* TeO2 (Fdd2), +3% biaxial strain in the (001) plane, other dimensions held: TASK calculated direct gap Eg,dir 4.855 eV; vs observed: unstrained TeO2 (alpha-TeO2 (paratellurite), P41212): smallest direct gap 3.79 eV (powder, diffuse reflectance spectroscopy)
* HfAgCuIn (F-43m): LDA DOS within ~0.2 eV of EF 0.334 states/eV per atom, Fermi velocity averaged over the Fermi surface 7.156 10⁵ m/s
* hexagonal TiNi2Al (P63/mmc, hexagonal): PBEsol lowest q = 0 optical phonon frequency ν_opt (minus sign if imaginary) 107.9 cm-1, phonon-limited in-plane resistivity ρab at 300 K 22.82 μΩ·cm, e-ph resistivity at 300 K (I ∥ c) 26.98 μΩ·cm, electron-phonon mass enhancement parameter λ 0.365, electronic mean free path ℓ at 300 K 4.683 nm
* KGaO2 (Pna21): r²SCAN mean atomic volume 15.3 Å³/atom; vs observed: KGaO2 (Pbca): volume 15.07 Å³/atom (diffraction)
* rhombohedral TiF (titanium monofluoride) (R-3m, rhombohedral), -1% equibiaxial strain in (0001): rVV10 DOS within ~0.2 eV of EF 0.350 states/eV per atom, Fermi velocity averaged over the Fermi surface 1.679 10⁵ m/s, energy difference ΔE with respect to the unstrained lattice 2.108 meV per atom, mean biaxial stress (tension positive) -2.542 GPa
* monoclinic Sr2GaBiO6 (C2/m, monoclinic): PBEsol (remark: doubtful) average high-frequency dielectric constant 5.936, n∞ (orientational average) 2.436
* zircon-type lutetium orthovanadate, uniaxial strain ε = +2% along [110]: HSE06+BSE (remark: doubtful) binding energy of the lowest zero-momentum exciton 1.049 eV, index of refraction n at a wavelength of 589 nm accounting for electron-hole attraction 2.194
* monoclinic YK2BiSeS3 (Pm, monoclinic): r²SCAN lowest q = 0 optical phonon frequency ν_opt (minus sign if imaginary) 44.20 cm-1, average high-frequency dielectric constant 5.636, n∞ (orientational average) 2.374
* rhombohedral Ga5N2P2As (R3m, rhombohedral): optB88-vdW (remark: doubtful: it includes the strain energy of another functional's geometry) E_f -0.22 eV per atom
* Pt2CdCu (P4mm): r²SCAN mean atomic volume 15.2 Å³/atom
* rhombohedral SrLa2SnO6 (R3, rhombohedral): r²SCAN ε(0) 18.0
* tetragonal LaIrAs (I41md, tetragonal), +2% equibiaxial strain in (100): vdW-DF-C09 DOS within ~0.2 eV of EF 0.586 states/eV per atom